Relaxed structures from a DFT study of Co on Hf's site in HfZrO4 (Cmmm)

They can include metastable forms and reference structures, such as a clean host or a free molecule. Learned potentials proposed many of the starting structures, and made any amorphous part.

A periodic cell (CoHf11O48Zr12, charge -1), relaxed in r2SCAN with forces of up to 0.17 eV/Å left:
72
Lattice="6.855 -6.8707 0 -6.855 -6.8707 0 0 0 -9.7154" pbc="T T T"
O 0 -12.457 -8.186
O 0.001 -1.287 -8.184
Zr 0.001 -10.368 -8.113
O -3.436 -8.988 -8.094
O 3.438 -8.988 -8.094
O 0.001 -8.205 -8.103
Zr -3.512 -6.871 -8.12
Zr 3.509 -6.872 -8.117
O 0.001 -5.541 -8.104
O -3.436 -4.756 -8.094
O 3.438 -4.756 -8.094
Zr 0.001 -3.366 -8.113
Hf 0.001 -13.738 -6.534
O -1.345 -10.335 -6.483
O 1.347 -10.334 -6.483
O -4.78 -6.872 -6.459
O -2.092 -6.872 -6.499
Hf -0.001 -6.868 -6.497
O 2.094 -6.872 -6.5
O 4.781 -6.872 -6.46
Hf -3.427 -3.437 -6.48
O -1.344 -3.411 -6.482
O 1.347 -3.412 -6.482
Hf 3.428 -3.437 -6.481
O 0.001 -12.424 -4.862
Zr 0.001 -10.329 -4.858
O -3.411 -8.987 -4.858
O 3.412 -8.987 -4.858
O 0.001 -8.198 -4.859
Zr -3.388 -6.872 -4.857
Zr 3.39 -6.872 -4.856
O 0.001 -5.547 -4.858
O -3.41 -4.758 -4.859
O 3.412 -4.758 -4.859
Zr 0.001 -3.412 -4.858
O 0.001 -1.32 -4.856
O -4.78 -6.87 -3.256
O 4.781 -6.87 -3.257
O -1.345 -10.335 -3.234
O 1.347 -10.336 -3.235
O -2.092 -6.872 -3.217
Hf 0.002 -6.874 -3.221
O 2.093 -6.872 -3.218
Hf -3.426 -3.438 -3.236
O -1.345 -3.413 -3.234
O 1.347 -3.412 -3.234
Hf 3.429 -3.438 -3.236
Hf 0.001 -0.004 -3.171
Zr 0 -10.368 -1.603
O -3.436 -8.988 -1.623
O 3.437 -8.988 -1.623
O 0.001 -8.206 -1.614
Zr -3.508 -6.872 -1.597
Zr 3.514 -6.872 -1.593
O 0.001 -5.541 -1.614
O -3.435 -4.756 -1.622
O 3.436 -4.756 -1.622
Zr 0 -3.38 -1.604
O 0.001 -12.455 -1.53
O 0.001 -1.29 -1.536
O -1.352 -10.291 -0.001
O 1.353 -10.292 0
Co -6.854 -6.869 -0.001
O -4.871 -6.871 -0.001
O -2.123 -6.873 0
Hf 0.001 -6.872 0.001
O 2.124 -6.873 0
O 4.872 -6.871 0
O -1.352 -3.451 -0.001
O 1.353 -3.451 -0.001
Hf -3.427 -3.436 -0.001
Hf 3.428 -3.437 0

A periodic cell (CoHf11O48Zr12, charge -1, atomic moments summing to 2 μB), relaxed in r2SCAN with forces of up to 0.21 eV/Å left:
72
Lattice="6.855 -6.8707 0 -6.855 -6.8707 0 0 0 -9.7154" pbc="T T T"
O 0 -12.457 -8.19
O 0 -1.287 -8.189
Zr 0.001 -10.354 -8.112
O -3.423 -8.99 -8.093
O 3.425 -8.99 -8.093
O 0 -8.206 -8.097
Zr -3.472 -6.872 -8.122
Zr 3.473 -6.872 -8.122
O 0.001 -5.537 -8.097
O -3.423 -4.754 -8.093
O 3.425 -4.754 -8.093
Zr 0.001 -3.389 -8.111
O -1.343 -10.34 -6.483
O 1.345 -10.339 -6.484
O -4.779 -6.872 -6.472
O -2.08 -6.872 -6.476
Hf 0 -6.871 -6.486
O 2.082 -6.872 -6.476
O 4.78 -6.872 -6.472
Hf -3.427 -3.437 -6.48
O -1.343 -3.404 -6.484
O 1.345 -3.405 -6.484
Hf 3.429 -3.437 -6.48
Hf 0 0 -6.535
O 0.001 -12.428 -4.859
Zr 0.001 -10.332 -4.858
O -3.415 -8.988 -4.858
O 3.416 -8.988 -4.858
O 0.001 -8.206 -4.858
Zr -3.402 -6.872 -4.858
Zr 3.404 -6.872 -4.857
O 0.001 -5.538 -4.858
O -3.414 -4.756 -4.859
O 3.416 -4.756 -4.858
Zr 0.001 -3.412 -4.858
O 0.001 -1.316 -4.858
O -1.343 -10.339 -3.232
O 1.345 -10.34 -3.232
O -4.779 -6.872 -3.244
O -2.08 -6.872 -3.24
Hf 0.001 -6.872 -3.231
O 2.082 -6.872 -3.24
O 4.78 -6.872 -3.244
Hf -3.426 -3.437 -3.236
O -1.344 -3.405 -3.233
O 1.345 -3.405 -3.233
Hf 3.428 -3.437 -3.236
Hf 0.002 -0.002 -3.179
Zr 0.001 -10.353 -1.605
O -3.423 -8.99 -1.623
O 3.425 -8.99 -1.624
O 0.001 -8.207 -1.62
Zr -3.471 -6.872 -1.595
Zr 3.474 -6.872 -1.593
O 0.001 -5.537 -1.619
O -3.423 -4.754 -1.623
O 3.425 -4.754 -1.623
Zr 0 -3.391 -1.605
O 0.002 -12.457 -1.527
O 0.002 -1.287 -1.528
O -1.351 -10.297 -0.001
O 1.353 -10.297 -0.001
O -4.757 -6.873 -0.001
O -2.081 -6.872 0
Hf 0.001 -6.872 0
O 2.082 -6.872 0
O 4.759 -6.872 -0.001
Hf -3.427 -3.436 -0.001
O -1.351 -3.447 0
O 1.352 -3.447 0
Hf 3.428 -3.437 0
Co 0.001 -0.001 0

A periodic cell (CoHf11O48Zr12, charge -1, atomic moments summing to 3.9 μB), relaxed in r2SCAN with forces of up to 0.19 eV/Å left:
72
Lattice="6.855 -6.8707 0 -6.855 -6.8707 0 0 0 -9.7154" pbc="T T T"
O 0.001 -12.415 -8.094
Zr 0.001 -10.352 -8.106
O -3.44 -8.986 -8.096
O 3.442 -8.986 -8.096
O 0.001 -8.198 -8.1
Zr -3.489 -6.873 -8.11
Zr 3.489 -6.872 -8.11
O 0 -5.548 -8.099
O -3.442 -4.758 -8.096
O 3.441 -4.758 -8.096
Zr 0 -3.394 -8.105
O -0.001 -1.329 -8.092
O -1.348 -10.305 -6.476
O 1.35 -10.302 -6.476
O -4.774 -6.873 -6.463
O -2.09 -6.872 -6.493
Hf 0 -6.873 -6.491
O 2.091 -6.873 -6.493
O 4.775 -6.87 -6.463
Hf -3.427 -3.437 -6.478
O -1.349 -3.442 -6.476
O 1.351 -3.442 -6.477
Hf 3.428 -3.437 -6.478
Hf 0.001 0 -6.515
O 0.001 -12.415 -4.857
Zr 0.001 -10.32 -4.856
O -3.424 -8.986 -4.858
O 3.427 -8.986 -4.858
O 0 -8.194 -4.858
Zr -3.403 -6.872 -4.858
Zr 3.405 -6.872 -4.858
O 0.002 -5.55 -4.859
O -3.426 -4.758 -4.858
O 3.425 -4.758 -4.858
Zr 0.001 -3.424 -4.859
O 0 -1.329 -4.859
O -4.774 -6.874 -3.253
O 4.776 -6.872 -3.253
O -1.349 -10.302 -3.239
O 1.351 -10.302 -3.24
O -2.09 -6.872 -3.223
Hf 0.001 -6.871 -3.225
O 2.092 -6.872 -3.223
Hf -3.427 -3.437 -3.238
O -1.348 -3.441 -3.24
O 1.35 -3.439 -3.24
Hf 3.429 -3.437 -3.238
Hf 0.001 -0.003 -3.2
O 0.003 -12.415 -1.624
Zr 0.001 -10.35 -1.611
O -3.44 -8.986 -1.62
O 3.443 -8.986 -1.62
O 0.001 -8.196 -1.617
Zr -3.487 -6.872 -1.607
Zr 3.49 -6.872 -1.606
O 0 -5.546 -1.617
O -3.44 -4.758 -1.62
O 3.442 -4.758 -1.62
Zr 0.001 -3.392 -1.61
O 0.001 -1.329 -1.622
O -1.351 -10.293 -0.001
O 1.353 -10.291 -0.001
O -4.84 -6.874 -0.001
O -2.109 -6.872 0
Hf 0.001 -6.872 -0.001
O 2.11 -6.872 -0.001
O 4.842 -6.87 0
O -1.351 -3.452 0
O 1.352 -3.451 0.001
Hf -3.427 -3.437 -0.001
Hf 3.428 -3.437 -0.001
Co 0.001 -0.001 0

A periodic cell (CoHf11O48Zr12, charge +1, atomic moments summing to 1.9 μB), relaxed in r2SCAN with forces of up to 0.14 eV/Å left:
72
Lattice="6.855 -6.8707 0 -6.855 -6.8707 0 0 0 -9.7154" pbc="T T T"
O 0.001 -12.503 -8.267
O 0.001 -1.24 -8.267
Zr 0.001 -10.314 -8.117
O -3.428 -8.984 -8.096
O 3.43 -8.984 -8.096
O 0.001 -8.204 -8.101
Zr -3.473 -6.872 -8.102
Zr 3.474 -6.872 -8.101
O 0.001 -5.541 -8.101
O -3.428 -4.761 -8.096
O 3.43 -4.761 -8.096
Zr 0.001 -3.428 -8.117
O -1.337 -10.364 -6.491
O 1.338 -10.363 -6.491
O -4.793 -6.872 -6.476
O -2.093 -6.872 -6.496
Hf 0 -6.872 -6.482
O 2.094 -6.872 -6.495
O 4.795 -6.872 -6.475
Hf -3.427 -3.437 -6.481
O -1.337 -3.381 -6.491
O 1.338 -3.381 -6.491
Hf 3.428 -3.437 -6.481
Hf 0.001 0 -6.496
O 0.001 -12.438 -4.858
Zr 0.001 -10.321 -4.858
O -3.398 -8.984 -4.858
O 3.4 -8.984 -4.858
O 0.001 -8.2 -4.858
Zr -3.405 -6.872 -4.858
Zr 3.406 -6.872 -4.857
O 0.001 -5.544 -4.858
O -3.398 -4.761 -4.858
O 3.4 -4.761 -4.858
Zr 0.001 -3.423 -4.858
O 0.001 -1.305 -4.858
O -1.336 -10.363 -3.225
O 1.339 -10.363 -3.225
O -4.793 -6.872 -3.24
O -2.092 -6.872 -3.221
Hf 0.001 -6.872 -3.235
O 2.094 -6.872 -3.22
O 4.795 -6.872 -3.24
Hf -3.426 -3.437 -3.235
O -1.336 -3.381 -3.225
O 1.339 -3.381 -3.225
Hf 3.429 -3.437 -3.235
Hf 0 -0.002 -3.219
Zr 0.001 -10.314 -1.599
O -3.428 -8.984 -1.621
O 3.43 -8.984 -1.621
O 0 -8.204 -1.615
Zr -3.473 -6.872 -1.615
Zr 3.474 -6.872 -1.614
O 0 -5.541 -1.615
O -3.427 -4.76 -1.621
O 3.429 -4.761 -1.62
Zr 0.001 -3.429 -1.599
O 0.001 -12.504 -1.448
O 0.001 -1.241 -1.45
O -1.347 -10.296 0
O 1.349 -10.296 -0.001
O -4.901 -6.872 -0.001
O -2.118 -6.872 0
Hf 0.001 -6.871 0
O 2.12 -6.872 0
O 4.903 -6.872 0
Hf -3.427 -3.437 -0.001
O -1.347 -3.448 0
O 1.349 -3.448 0
Hf 3.428 -3.437 -0.001
Co 0 -0.001 0

A periodic cell (CoHf11O48Zr12, charge +1, atomic moments summing to 3.8 μB), relaxed in r2SCAN with forces of up to 0.15 eV/Å left:
72
Lattice="6.855 -6.8707 0 -6.855 -6.8707 0 0 0 -9.7154" pbc="T T T"
O -0.001 -12.515 -8.313
O -0.001 -1.229 -8.314
Zr 0.001 -10.274 -8.115
O -3.398 -8.99 -8.091
O 3.4 -8.99 -8.092
O 0 -8.203 -8.092
Zr -3.444 -6.872 -8.122
Zr 3.448 -6.872 -8.122
O 0 -5.541 -8.092
O -3.398 -4.754 -8.091
O 3.4 -4.754 -8.092
Zr 0.001 -3.47 -8.115
O -1.332 -10.383 -6.495
O 1.333 -10.382 -6.495
O -4.801 -6.872 -6.498
O -2.076 -6.872 -6.463
Hf 0.001 -6.872 -6.463
O 2.078 -6.872 -6.463
O 4.803 -6.872 -6.497
Hf -3.427 -3.437 -6.483
O -1.332 -3.361 -6.495
O 1.333 -3.362 -6.495
Hf 3.428 -3.436 -6.483
Hf 0.002 -0.001 -6.481
O 0.001 -12.446 -4.858
Zr 0.001 -10.322 -4.858
O -3.405 -8.985 -4.858
O 3.407 -8.985 -4.858
O 0.001 -8.213 -4.858
Zr -3.408 -6.872 -4.858
Zr 3.409 -6.872 -4.859
O 0.001 -5.531 -4.858
O -3.405 -4.759 -4.858
O 3.407 -4.759 -4.858
Zr 0.001 -3.423 -4.858
O 0.001 -1.298 -4.858
O -2.077 -6.872 -3.253
Hf 0.001 -6.872 -3.253
O 2.078 -6.872 -3.253
O -1.331 -10.382 -3.221
O 1.334 -10.383 -3.221
O -4.801 -6.872 -3.219
O 4.802 -6.872 -3.219
Hf -3.426 -3.437 -3.233
O -1.331 -3.362 -3.221
O 1.333 -3.361 -3.222
Hf 3.429 -3.437 -3.233
Hf 0 -0.002 -3.234
Zr 0.001 -10.274 -1.601
O -3.398 -8.99 -1.625
O 3.399 -8.99 -1.625
O 0.001 -8.203 -1.624
Zr -3.446 -6.872 -1.594
Zr 3.446 -6.872 -1.594
O 0.001 -5.541 -1.624
O -3.399 -4.754 -1.624
O 3.399 -4.754 -1.625
Zr 0.001 -3.469 -1.601
O 0.002 -12.515 -1.402
O 0.002 -1.229 -1.403
O -1.343 -10.309 -0.001
O 1.344 -10.309 0
O -4.734 -6.872 0.001
O -2.064 -6.872 -0.001
Hf 0.001 -6.872 0
O 2.066 -6.872 0
O 4.736 -6.872 -0.001
Hf -3.427 -3.437 0
O -1.343 -3.436 -0.001
O 1.344 -3.436 0
Hf 3.428 -3.437 0
Co 0.001 -0.001 0

A periodic cell (CoHf11O48Zr12, charge +3), relaxed in r2SCAN with forces of up to 0.34 eV/Å left:
72
Lattice="6.855 -6.8707 0 -6.855 -6.8707 0 0 0 -9.7154" pbc="T T T"
O -1.343 -10.336 -9.68
O -2.143 -6.86 -9.704
O -5.433 -6.303 -9.167
O 0.337 -12.589 -8.396
O -0.12 -1.301 -8.262
Zr 0.032 -10.168 -8.122
O 3.427 -8.97 -8.108
O -3.46 -8.944 -8.128
O 0.002 -8.167 -8.102
Zr 3.393 -6.864 -8.088
O -0.013 -5.554 -8.105
O -3.418 -4.76 -8.096
O 3.408 -4.755 -8.108
Zr -0.014 -3.435 -8.121
Zr -3.349 -6.852 -8.016
O -1.331 -10.391 -6.537
O 1.34 -10.363 -6.508
Hf -3.431 -10.298 -6.492
Hf 3.425 -10.29 -6.476
O -4.794 -6.905 -6.491
O -2.092 -6.856 -6.465
O 2.103 -6.87 -6.48
Hf 0.032 -6.842 -6.459
O 4.822 -6.828 -6.521
O -1.34 -3.396 -6.475
O 1.332 -3.37 -6.498
Hf 0.003 -0.175 -6.424
O 0.031 -12.496 -4.877
Zr -0.007 -10.364 -4.878
O -3.406 -8.967 -4.872
O 3.41 -8.97 -4.862
O 0.022 -8.231 -4.896
Zr -3.519 -6.862 -4.878
Zr 3.491 -6.854 -4.874
O -3.424 -4.76 -4.858
O 3.398 -4.745 -4.865
Zr 0.005 -3.484 -4.851
O 0.036 -5.572 -4.843
O 0.018 -1.344 -4.817
O -1.346 -10.353 -3.251
Hf -3.43 -10.284 -3.251
Hf 0.079 -6.969 -3.265
O -2.033 -6.878 -3.329
O 2.123 -6.878 -3.254
Hf 0.02 -13.7 -3.179
O 1.327 -10.37 -3.227
Hf 3.411 -10.29 -3.244
O -4.747 -6.876 -3.173
O 4.811 -6.897 -3.244
O -1.346 -3.41 -3.231
O 1.339 -3.391 -3.217
Zr -3.195 -6.854 -1.766
Zr 3.437 -6.849 -1.658
O -0.027 -5.585 -1.653
Zr -0.027 -10.383 -1.603
O 3.452 -8.966 -1.616
O -3.44 -8.932 -1.599
O -0.051 -8.222 -1.613
O -3.44 -4.785 -1.617
O 3.435 -4.745 -1.632
Zr -0.013 -3.495 -1.617
O -0.109 -12.531 -1.503
O 0.009 -1.285 -1.413
Co 6.634 -6.985 -0.053
Hf -3.424 -10.3 -0.005
O 1.343 -10.269 -0.022
Hf 3.42 -10.303 -0.007
O 2.098 -6.862 -0.025
Hf 0.013 -6.85 -0.022
O 4.857 -6.847 -0.001
O -1.355 -3.485 -0.019
O 1.34 -3.462 -0.014

A periodic cell (CoHf11O48Zr12, charge +3, atomic moments summing to 3.5 μB), relaxed in r2SCAN with forces of up to 0.29 eV/Å left:
72
Lattice="6.855 -6.8707 0 -6.855 -6.8707 0 0 0 -9.7154" pbc="T T T"
O 1.354 -10.291 -9.713
O -4.951 -6.872 -9.705
O 1.354 -3.454 -9.714
O 0.001 -12.517 -8.292
O 0.002 -1.229 -8.288
Zr 0 -10.286 -8.126
O -3.432 -8.973 -8.099
O 3.439 -8.973 -8.104
O -0.001 -8.197 -8.1
Zr -3.434 -6.872 -8.073
Zr 3.438 -6.872 -8.072
O -0.001 -5.546 -8.099
O -3.432 -4.772 -8.099
O 3.439 -4.772 -8.103
Zr 0 -3.454 -8.126
O -1.336 -10.367 -6.494
O 1.339 -10.362 -6.497
Hf 3.429 -10.302 -6.482
O -4.796 -6.872 -6.482
O -2.09 -6.872 -6.484
Hf 0.003 -6.872 -6.471
O 2.092 -6.872 -6.487
O 4.799 -6.872 -6.484
O -1.336 -3.377 -6.494
O 1.339 -3.382 -6.497
Hf 3.429 -3.442 -6.482
Hf -0.001 -0.003 -6.478
O 0.001 -12.442 -4.858
Zr 0.001 -10.32 -4.858
O -3.398 -8.984 -4.862
O 3.399 -8.984 -4.854
O 0.001 -8.2 -4.858
Zr -3.431 -6.872 -4.853
Zr 3.432 -6.872 -4.864
O 0.001 -5.545 -4.858
O -3.398 -4.76 -4.862
O 3.399 -4.76 -4.855
Zr 0.001 -3.427 -4.858
O 0.001 -1.303 -4.858
O -1.337 -10.362 -3.219
O 1.337 -10.367 -3.222
Hf -3.428 -10.302 -3.234
O -4.796 -6.872 -3.233
O -2.09 -6.872 -3.229
Hf -0.001 -6.872 -3.244
O 2.092 -6.872 -3.232
O 4.797 -6.872 -3.234
Hf -3.428 -3.442 -3.234
O -1.338 -3.382 -3.22
O 1.337 -3.377 -3.223
Hf 0.003 -0.003 -3.234
Zr 0.002 -10.288 -1.589
O -3.437 -8.973 -1.613
O 3.434 -8.973 -1.617
O 0.003 -8.197 -1.617
Zr -3.436 -6.872 -1.644
Zr 3.436 -6.872 -1.642
O 0.002 -5.545 -1.617
O -3.437 -4.772 -1.613
O 3.434 -4.772 -1.617
Zr 0.002 -3.452 -1.59
O 0.001 -12.516 -1.425
O 0 -1.229 -1.429
O -1.353 -10.291 -0.002
O -2.118 -6.871 0
Hf 0.001 -6.87 -0.001
O 2.12 -6.871 0
O 4.953 -6.872 -0.011
O -1.352 -3.454 -0.002
Hf -3.427 -3.437 0
Hf 3.428 -3.437 0
Co 0.001 -0.001 0

A periodic cell (CoHf11O48Zr12, charge +3, atomic moments summing to 1.9 μB), relaxed in r2SCAN with forces of up to 0.12 eV/Å left:
72
Lattice="6.855 -6.8707 0 -6.855 -6.8707 0 0 0 -9.7154" pbc="T T T"
O -1.349 -10.291 -9.714
O 0.001 -12.502 -8.268
O 0.001 -1.243 -8.264
Zr 0.001 -10.297 -8.117
O -3.444 -8.976 -8.102
O 3.443 -8.976 -8.103
O 0.001 -8.197 -8.1
Zr -3.444 -6.873 -8.076
Zr 3.445 -6.873 -8.074
O 0.001 -5.545 -8.099
O -3.444 -4.769 -8.102
O 3.444 -4.769 -8.103
Zr 0.001 -3.44 -8.117
O -1.339 -10.359 -6.494
O 1.34 -10.359 -6.495
O -4.795 -6.871 -6.479
O -2.093 -6.872 -6.495
Hf 0 -6.872 -6.475
O 2.094 -6.872 -6.492
O 4.797 -6.872 -6.48
Hf -3.427 -3.436 -6.479
O -1.34 -3.386 -6.493
O 1.34 -3.385 -6.495
Hf 3.428 -3.438 -6.479
Hf 0 -0.002 -6.485
O 0.001 -12.436 -4.858
Zr 0.001 -10.319 -4.858
O -3.397 -8.983 -4.858
O 3.399 -8.983 -4.858
O 0.001 -8.2 -4.858
Zr -3.427 -6.872 -4.858
Zr 3.429 -6.872 -4.858
O 0.001 -5.545 -4.858
O -3.398 -4.761 -4.858
O 3.399 -4.761 -4.858
Zr 0.001 -3.428 -4.859
O 0.001 -1.309 -4.858
O -1.339 -10.359 -3.221
O 1.341 -10.359 -3.223
O -4.795 -6.871 -3.236
O -2.092 -6.873 -3.225
Hf 0.003 -6.872 -3.241
O 2.096 -6.872 -3.221
O 4.797 -6.871 -3.237
Hf -3.427 -3.438 -3.238
O -1.339 -3.386 -3.222
O 1.341 -3.386 -3.224
Hf 3.428 -3.436 -3.238
Hf 0.001 -0.004 -3.227
Zr 0 -10.298 -1.599
O -3.441 -8.976 -1.614
O 3.445 -8.976 -1.614
O 0.001 -8.198 -1.616
Zr -3.442 -6.873 -1.643
Zr 3.447 -6.873 -1.639
O 0.001 -5.545 -1.617
O -3.442 -4.769 -1.613
O 3.445 -4.769 -1.614
Zr 0.001 -3.44 -1.599
O 0 -1.243 -1.454
O 0 -12.502 -1.448
O 1.351 -10.29 -0.001
O -4.965 -6.873 0
O -2.125 -6.872 -0.001
Hf 0.001 -6.868 0
O 2.127 -6.872 0.001
O 4.967 -6.873 -0.001
O -1.349 -3.454 0.001
O 1.351 -3.454 -0.002
Hf -3.427 -3.437 0
Hf 3.428 -3.438 0
Co 0.001 0.001 0

A periodic cell (CoHf11O48Zr12, charge -3, atomic moments summing to 2 μB), relaxed in r2SCAN with forces of up to 0.18 eV/Å left:
72
Lattice="6.855 -6.8707 0 -6.855 -6.8707 0 0 0 -9.7154" pbc="T T T"
O 1.358 -10.279 -9.714
O -4.746 -6.872 -9.707
O 2.084 -6.872 -9.714
O 1.358 -3.465 -9.714
Zr -0.001 -10.364 -8.1
O -3.44 -8.995 -8.092
O 3.446 -8.993 -8.092
O -0.001 -8.19 -8.095
Zr -3.498 -6.872 -8.131
Zr 3.514 -6.872 -8.135
O -0.001 -5.554 -8.095
O 3.447 -4.751 -8.092
O -3.44 -4.749 -8.092
Zr -0.001 -3.38 -8.1
O 0 -12.338 -7.967
O 0 -1.406 -7.967
O -1.36 -10.26 -6.462
O 1.361 -10.259 -6.463
Hf -6.851 -6.873 -6.541
O -4.761 -6.872 -6.458
O -2.079 -6.872 -6.478
Hf 0.003 -6.872 -6.491
O 2.086 -6.872 -6.484
O 4.764 -6.872 -6.457
O -1.359 -3.485 -6.461
O 1.361 -3.485 -6.463
Hf -3.427 -3.437 -6.476
Hf 3.427 -3.436 -6.476
O 0 -12.402 -4.858
Zr 0.001 -10.337 -4.859
O -3.446 -8.986 -4.858
O 3.448 -8.986 -4.858
O 0.001 -8.193 -4.858
Zr -3.393 -6.872 -4.858
Zr 3.395 -6.872 -4.858
O 0.001 -5.552 -4.858
O -3.447 -4.758 -4.858
O 3.448 -4.758 -4.858
Zr 0.001 -3.407 -4.858
O 0 -1.342 -4.858
O -1.36 -10.26 -3.253
O 1.361 -10.26 -3.255
O -4.763 -6.871 -3.26
O 4.762 -6.871 -3.258
O -1.359 -3.486 -3.253
O 1.361 -3.485 -3.255
O -2.084 -6.872 -3.232
Hf -0.002 -6.872 -3.225
O 2.081 -6.872 -3.238
Hf -3.425 -3.437 -3.24
Hf 3.428 -3.437 -3.24
Hf -0.002 -0.001 -3.175
O 0.002 -1.407 -1.751
O 0.002 -12.338 -1.748
Zr 0.003 -10.365 -1.616
O -3.445 -8.994 -1.624
O 3.441 -8.995 -1.625
O 0.002 -8.19 -1.621
Zr -3.513 -6.872 -1.582
Zr 3.5 -6.872 -1.584
O 0.002 -5.554 -1.621
O -3.446 -4.751 -1.623
O 3.442 -4.749 -1.624
Zr 0.003 -3.38 -1.615
O -1.357 -10.279 -0.002
Co -6.854 -6.868 -0.002
O -2.084 -6.872 -0.002
Hf 0 -6.872 -0.001
O 4.748 -6.872 -0.008
O -1.357 -3.465 -0.002
Hf -3.426 -3.436 0
Hf 3.428 -3.436 0

A periodic cell (CoHf11O48Zr12, charge -2, atomic moments summing to 2.9 μB), relaxed in r2SCAN with forces of up to 0.22 eV/Å left:
72
Lattice="6.855 -6.8707 0 -6.855 -6.8707 0 0 0 -9.7154" pbc="T T T"
Zr 0.001 -10.36 -8.102
O -3.437 -8.989 -8.094
O 3.439 -8.989 -8.095
O 0.001 -8.194 -8.097
Zr -3.488 -6.872 -8.122
Zr 3.49 -6.872 -8.121
O 0.001 -5.55 -8.097
O -3.437 -4.755 -8.094
O 3.439 -4.755 -8.094
Zr 0 -3.382 -8.102
O 0 -12.378 -8.032
O 0.001 -1.365 -8.037
O -1.354 -10.284 -6.47
O 1.356 -10.284 -6.47
O -4.765 -6.874 -6.463
O -2.085 -6.872 -6.484
Hf 0.001 -6.871 -6.492
O 2.087 -6.872 -6.484
O 4.767 -6.873 -6.463
O -1.354 -3.458 -6.47
O 1.356 -3.458 -6.47
Hf -3.427 -3.436 -6.478
Hf 3.428 -3.436 -6.477
Hf 0.001 -0.003 -6.529
O 0.001 -12.409 -4.86
Zr 0.001 -10.327 -4.858
O -3.435 -8.986 -4.857
O 3.437 -8.986 -4.857
O 0.001 -8.195 -4.858
Zr -3.398 -6.872 -4.858
Zr 3.399 -6.872 -4.858
O 0.001 -5.549 -4.858
O -3.435 -4.758 -4.859
O 3.437 -4.758 -4.859
Zr 0.001 -3.417 -4.858
O 0.001 -1.335 -4.856
O -4.765 -6.871 -3.253
O 4.767 -6.87 -3.253
O -1.354 -10.286 -3.246
O 1.356 -10.287 -3.246
O -2.085 -6.872 -3.232
Hf 0.001 -6.873 -3.224
O 2.086 -6.872 -3.232
O -1.355 -3.461 -3.246
O 1.356 -3.46 -3.246
Hf -3.426 -3.438 -3.239
Hf 3.428 -3.438 -3.238
Hf 0.001 0 -3.187
O 0.001 -12.378 -1.679
O 0.001 -1.367 -1.685
Zr 0.001 -10.362 -1.614
O -3.438 -8.989 -1.622
O 3.439 -8.989 -1.622
O 0.001 -8.194 -1.62
Zr -3.488 -6.872 -1.595
Zr 3.49 -6.872 -1.594
O 0.001 -5.55 -1.62
O -3.437 -4.755 -1.621
O 3.439 -4.755 -1.621
Zr 0.001 -3.385 -1.614
O -1.354 -10.292 0
O 1.355 -10.292 0
O -4.777 -6.872 0
O -2.093 -6.872 0
Hf 0.001 -6.872 0
O 2.095 -6.872 0
O 4.779 -6.872 0
O -1.354 -3.452 -0.001
O 1.355 -3.452 0
Hf -3.427 -3.437 -0.001
Hf 3.428 -3.437 0
Co 0.001 -0.001 -0.001

A periodic cell (CoHf11O48Zr12, atomic moments summing to 1 μB), relaxed in r2SCAN with forces of up to 0.23 eV/Å left:
72
Lattice="6.855 -6.8707 0 -6.855 -6.8707 0 0 0 -9.7154" pbc="T T T"
O 0.001 -12.495 -8.245
O 0 -1.286 -8.194
Zr 0.001 -10.326 -8.12
O -3.434 -8.989 -8.093
O 3.435 -8.989 -8.093
O 0.001 -8.2 -8.1
Zr -3.492 -6.877 -8.106
Zr 3.494 -6.877 -8.104
O 0.001 -5.54 -8.104
O -3.439 -4.762 -8.098
O 3.44 -4.762 -8.098
Zr 0.001 -3.39 -8.11
O -1.34 -10.355 -6.496
O 1.342 -10.354 -6.496
O -4.788 -6.867 -6.466
O -2.095 -6.873 -6.502
Hf 0 -6.863 -6.489
O 2.097 -6.873 -6.502
O 4.789 -6.868 -6.465
Hf -3.426 -3.442 -6.481
O -1.34 -3.402 -6.478
O 1.342 -3.403 -6.479
Hf 3.427 -3.442 -6.482
Hf 0.001 -0.036 -6.518
O 0.001 -12.433 -4.871
Zr 0 -10.327 -4.866
O -3.398 -8.985 -4.862
O 3.4 -8.985 -4.861
O 0.001 -8.199 -4.864
Zr -3.403 -6.872 -4.858
Zr 3.405 -6.872 -4.858
O 0.001 -5.545 -4.852
O -3.398 -4.759 -4.854
O 3.399 -4.759 -4.854
Zr 0.001 -3.417 -4.85
O 0.001 -1.311 -4.846
O -4.787 -6.877 -3.251
Hf 0.001 -13.708 -3.197
Hf -3.426 -10.302 -3.234
O -1.341 -10.341 -3.237
O 1.342 -10.343 -3.238
Hf 3.427 -10.302 -3.235
O -2.095 -6.871 -3.215
Hf 0.001 -6.88 -3.227
O 2.097 -6.871 -3.214
O 4.79 -6.878 -3.25
O -1.34 -3.39 -3.22
O 1.342 -3.389 -3.22
Zr 0.001 -10.354 -1.607
O -3.438 -8.982 -1.618
O 3.44 -8.982 -1.618
O 0.001 -8.204 -1.612
Zr -3.492 -6.867 -1.612
Zr 3.494 -6.868 -1.611
O 0.001 -5.544 -1.616
O -3.434 -4.755 -1.623
O 3.435 -4.755 -1.623
Zr 0 -3.418 -1.597
O 0.002 -12.458 -1.522
O 0.001 -1.249 -1.471
O -1.348 -10.285 0.001
O 1.349 -10.284 0
O -4.899 -6.872 -0.001
O -2.127 -6.872 -0.001
Hf 0.001 -6.872 0
O 2.129 -6.872 0
O 4.9 -6.873 0
O -1.348 -3.459 -0.001
O 1.349 -3.459 -0.001
Hf -3.427 -3.437 0
Hf 3.428 -3.437 0
Co 0.001 -0.001 0
